According to GGA-PBEsol, hexagonal AlB2N3 (P6_3mc) (P = 8 GPa) has a lowest zone-center optical phonon frequency (negative if imaginary) of 115.4 1/cm, a direction-averaged lattice contribution to the thermal conductivity at 300 K of 135.9 W/m·K, an in-plane (⊥ c) lattice thermal conductivity at 300 K of 163.8 W/m·K, a c-axis component of the lattice thermal conductivity tensor at 300 K of 80.28 W/m·K and a Tr(κL)/3 at 300 K with zero isotopic mass variance of 145.8 W/m·K. According to PET-OMAD-S+D3(BJ) (machine-learned potential), tetragonal RbLiZnSe2 (I-4m2) (remark: without LO-TO splitting) has a top zone-centre optical mode of 401 1/cm. At the HSE12 level, CaAuInGa (C2/m) shows a cell volume per atom of 21.7 Å³/atom. According to r2SCAN meta-GGA, orthorhombic MoCu (Amm2) has a density of states N(E) averaged over approximately EF ± 0.2 eV of 0.583 states/eV per atom. According to GGA-PBEsol, cubic HfPtSi (F-43m) (P = 7.5 GPa) has a cell volume per atom of 17.6 Å³/atom. Measurements on HfPtSi (Pnma) at ambient pressure find a volume of 15.91 Å³/atom (diffraction). At the rev-vdW-DF2 level, hexagonal ZrAuIn (P6_3mc) (remark: doubtful: it includes the strain energy of another functional's geometry) shows a ΔEf of -0.45 eV per atom. At the r2SCAN+D3(BJ) level, 2H-tin disulfide (P-3m1) shows a lowest zone-center optical phonon frequency (negative if imaginary) of 209.4 1/cm and an in-plane (⊥ c) lattice thermal conductivity at 300 K of 16.38 W/m·K. In the lab, SnS2 (P-3m1) shows a thermal conductivity of 3.45 W/(m K) (nanostructure, 16 nm, in the basal plane, 295 K, microfabricated thermoelectric measurement platform). At the GGA-PBEsol level, tetragonal K2MoOF5 (I4mm) shows a calculated band gap Eg of 1.02 eV.